First-principles data

With PBEsol, we obtain for trigonal ZrVN₂ (P3̄m1) (-4.5% equibiaxial strain in (0001)) a strain perpendicular to the (0001) plane of 2.956 %.

With r2SCAN, we obtain for orthorhombic ordered CdS₀.₅Se₀.₅ (Pmc2₁) a ΔE vs. Cm order of -2.488 meV atom⁻¹.

Calculations on hexagonal InB₂N₃ (P6₃/mcm) with LDA yield a theoretical electronic band gap of 2.27 eV.

Calculations on rhombohedral ordered Ga₀.₄Al₀.₆P₀.₆As₀.₄ (R3m) with PBE yield a formation enthalpy of -0.49 eV per atom.

With PET-OMat-S (machine-learned potential), we obtain for orthorhombic MnFe₂Pd₄Ni₅ (Pmmm) (remark: without LO-TO splitting) a highest Γ-point phonon frequency of 251 cm⁻¹.

Calculations on a nanosheet of AgNbCl₆ (in the NaNbCl₆ lattice) with PBEsol yield a mean nearest-neighbour distance of 2.368 Å, a vertical distance between the top and bottom atoms of 9.139 Å and a mean bond length between the Ag site and its 8 nearest neighbours of 3.117 Å.

With PBEsol, we obtain for orthorhombic GeSiCSn (Pmm2) (under an applied pressure of 3 GPa) a mean atomic volume of 17.3 Å³/atom.

Calculations on tetragonal LaSi₂NbO₈ (I4̄m2) (+0.75% equibiaxial strain in (001)) with PBE0@PBE yield a theoretical electronic band gap of 5.02 eV.

With CHGNet 0.3.0 (machine-learned potential), we obtain for vacancy-ordered double perovskite Cs2TeCl6 (Fm-3m) (-2% biaxial strain in the (001) plane) a mean atomic volume of 34.8 Å³/atom. Experimentally, unstrained Cs2TeCl6 (Fm-3m) has a volume of 31.69 Å³/atom (diffraction).

With SevenNet-l3i5 (machine-learned potential), we obtain for triclinic ordered Mg₀.₂₅Cd₀.₂₅Zn₀.₅O (P1) a mean atomic volume of 13.4 Å³/atom.

With MACE-MPA-0 (machine-learned potential), we obtain for ScZnGaO4 (R3m) a formation enthalpy of -2.32 eV per atom.

Calculations on gamma-CuBr (F-43m) with r2SCAN yield a theoretical electronic band gap of 0.90 eV. Experiment gives it a band gap of 2.94 eV (cubic, 293 K).